{"compound": "Nb₂SnC MAX phase", "measured": "bulk modulus = 180 GPa (211 MAX phase, hexagonal, powder, 300 K, high-pressure synchrotron XRD in DAC)", "method": "PBEsol, Reuss's bound at 300 K, on the crystal relaxed again in that", "bulk modulus B0 [GPa]": 171}
{"compound": "BaV₂O₆·H₂O", "space_group": "No. 19", "system": "structure relaxed at the r²SCAN level", "method": "r2SCAN with independent particles and HSE06's gap, where absorption reaches 1 per μm", "theoretical opt. band gap [eV]": 4.77}
{"compound": "Ti₃SiC₂ MAX phase", "measured": "longitudinal speed of sound = 9100 m/s (312 MAX phase), transverse speed of sound = 5.613 km/s (polycrystal, ultrasonic pulse-echo), Debye temperature = 700 K", "method": "OFR2", "P-wave velocity [km/s]": 9.19, "transverse sound velocity vt [km/s]": 5.62, "Debye temperature θD [K]": 808}
{"compound": "MgAl₂O₄ spinel", "measured": "refractive index = 1.723 (spinel, at 589 nm, synthetic)", "method": "PBE", "remark": "of the electrons alone, at long wavelengths", "refraction index": 1.76, "birefringence δ": 0.000}
{"compound": "osmium telluride OsTe₂", "space_group": "No. 205", "measured": "volume = 21.81 Å³/atom (diffraction)", "method": "r2SCAN+rVV10", "atomic volume [Å³/atom]": 22.0}
{"compound": "Pr₃Ga₃Ge₂O₁₀S₃", "space_group": "No. 190", "method": "LDA", "formation energy from the elements [eV atom⁻¹]": -2.35}
{"compound": "farringtonite Mg3(PO4)2", "space_group": "P21/c", "measured": "volume = 10.99 Å³/atom (diffraction)", "method": "LAK", "atomic volume [Å³/atom]": 12.1}
{"compound": "CoFe2O4", "space_group": "Imma", "measured": "CoFe2O4 (Fd-3m): Poisson's ratio = 0.307 (polycrystal, 95% dense, ultrasonic longitudinal and transverse speeds)", "method": "r2SCANh", "aggregate shear modulus [GPa]": 73.5, "polycrystalline elastic modulus E [GPa]": 197, "orientation-averaged Poisson's ratio": 0.337}
{"compound": "α-CuN₃", "system": "structure relaxed at the r²SCAN level", "measured": "band gap = 4.17 eV", "method": "HLE17", "theoretical electronic band gap [eV]": 1.96}
{"compound": "skutterudite CoAs₃", "method": "r²SCAN", "elastic stiffness coefficient c33 [GPa]": 270, "elastic stiffness coefficient c44 [GPa]": 89.2, "elastic stiffness coefficient c66 [GPa]": 89.2}
{"compound": "orthorhombic I", "measured": "a = 4.78, c = 9.77 Å (on the paper's own axes)", "method": "HSE06+D3", "a [angstrom]": 7.130, "lattice parameter b [angstrom]": 4.528, "lattice parameter c [angstrom]": 9.640}
{"compound": "strontium tantalum oxide SrTa₂O₆", "space_group": "No. 62", "method": "PBE+D3", "formation energy from the elements [eV atom⁻¹]": -3.06}